First-principles data

Compound; Symmetry; Case; Functional; Remark; Result; observed
HfS₂ (hafnium sulfide); -; 2D form; HSEsol; -; ionization energy 7.03 eV; -
trigonal InAlNSb; P3m1; -; PBE+D3(BJ); -; density of states within about 0.2 eV of the Fermi level 0.221 states/eV per atom; -
rhombohedral Bi₂SSeTe; R3m; -; PBE+D3(BJ); -; computed band gap 0.22 eV; -
ZrPtSi4; Amm2; -; LDA; -; density of states within about 0.2 eV of the Fermi level 0.472 states/eV per atom; -
hexagonal TaCrAlC (tantalum chromium aluminum carbide); P6₃mc; -; GGA-PBE; doubtful: it includes the strain energy of another functional's geometry; formation energy -0.33 eV/atom; -
tetragonal ZrPbS (zirconium lead sulfide); P4/nmm; -; optB88-vdW; -; computed band gap 0.00 eV; -
alpha-CsCl; Pm3̄m; (001) in-plane biaxial strain of +1.5%, no out-of-plane cell relaxation; revPBE; without LO-TO splitting; highest zone-center phonon frequency 63 cm-1; CsCl (Pm-3m): highest zone-centre phonon 101 cm⁻¹ (film, far-infrared transmission)
monoclinic Na₂TlFeF₆ (sodium thallium iron fluoride); P2₁/c; -; PBE+U; -; "lattice constant a 5.895 Å; lattice constant b 6.247 Å; lattice constant c 10.31 Å; β of the conventional cell 124.1 °"; -
orthorhombic ordered AlP₀.₂₅As₀.₇₅; Pmm2; +1.5% (001) biaxial strain; r²SCAN; -; "longest distance from Al to its first shell of neighbours 2.477 Å; strain normal to the (001) plane -1.464 %"; -
GeSb₂S₄; -; 2D form; rev-vdW-DF2; doubtful; ionization energy 6.39 eV; -
SnGeSb4Te8; -; sheet, +1.6% uniaxial strain in its plane, at right angles to a shortest lattice vector; HSE; doubtful: the k-points may have missed a band edge, or a crossing of bands; ionization energy 5.38 eV; -
tetragonal HgSn₂ZnS₄ (mercury tin zinc sulfide); P4/nmm; -; rVV10; -; formation energy -0.27 eV/atom; -
tetragonal intermetallic RbFe₂Bi₂; I4/mmm; ferromagnetic (100) planes stacked antiferromagnetically; r²SCAN; -; net magnetic moment 0.00 μB/atom; -
TaSiC2; R3m; -; GGA-PBEsol; -; "density of states within about 0.2 eV of the Fermi level 0.385 states/eV per atom; mean Fermi velocity 3.732 10⁵ m/s"; -
rhombohedral MgCdSn₂O₆ (magnesium cadmium tin oxide); R3; -; MACE-MPA-0 (machine-learned potential); -; "elastic constant C44 42.42 GPa; Poisson's ratio (Hill average) 0.315; longitudinal speed of sound in a polycrystal 5.795 km/s; transverse speed of sound in a polycrystal 3.009 km/s; elastic Debye temperature 431.9 K"; -
orthorhombic Hf₃GeO₈; Pmm2; at 12 GPa; GGA-PBEsol; -; computed band gap 2.26 eV; -